TaNbS₅ (#38) by PBEsol => formation energy per atom -0.64 eV/atom
NaRhO2 (R-3m), on the lattice of AgRhO2 by r2SCAN (remark: doubtful: the gap is so narrow that the bands may be crossed or inverted) => calculated lowest direct band-gap energy E_dir 0.418 eV; vs lab value: unstrained NaRhO2 (R-3m): band gap = 1.8 eV (298 K, UV-vis diffuse reflectance)
PbTiSe₃ (#160), at the lattice parameters of PbTiS₃ by rev-vdW-DF2 => mean nearest-neighbour (NN) spacing 2.626 angstrom, Se-site bond length averaged over the 3 nearest neighbours 2.617 angstrom
LaYTa₂O₈ (#5) by PBE => volume per atom 13.3 Å^3/atom
CsCl-type InLa by rev-vdW-DF2 => N(E) within ~0.2 eV of EF 0.602 states/eV per atom, mean Fermi velocity ⟨vF⟩ 3.391 10⁵ m/s
AlBN₂ (#12) by SevenNet-l3i5 (machine-learned potential) (remark: doubtful: it includes the strain energy of another functional's geometry) => formation energy per atom -0.84 eV/atom
ordered HgS₀.₇₅Se₀.₂₅ (#156) by Stillinger-Weber (force field) (remark: without LO-TO splitting) => top zone-centre optical mode 346 cm-1
Ag (#166) by MACE-MPA-0 (machine-learned potential) (remark: without LO-TO splitting) => top zone-centre optical mode 130 cm-1
Ga₅AlP₆ (#8) by PBEsol => volume per atom 20.2 Å^3/atom
ordered Mg₀.₅Zn₀.₅HfO₃ (#146) by r2SCAN => calculated E_gap 5.15 eV
Ag2V3S6Te (P-62m), -2.4% uniaxial strain along [1-100] by r2SCAN => unit cell dimension a 5.439 angstrom, unit-cell edge length c 8.077 angstrom, density 5.447 g/cc, mean nearest-neighbour (NN) spacing 2.390 angstrom, minimum first-shell distance around Te 2.641 angstrom, longest Te bond length in the first coordination shell 2.641 angstrom; vs lab value: unstrained Ag2V3S6Te (P-62m): a = 5.535, c = 8.025 Å (293 K, X-ray diffraction)
SnGeO4, sheet, +0.8% uniaxial strain along a shortest lattice vector by PET-MAD-S 1.6 (machine-learned potential) => strain energy per atom 0.718 meV/atom, uniaxial stress as force per unit width (positive for tension) 1.071 N/m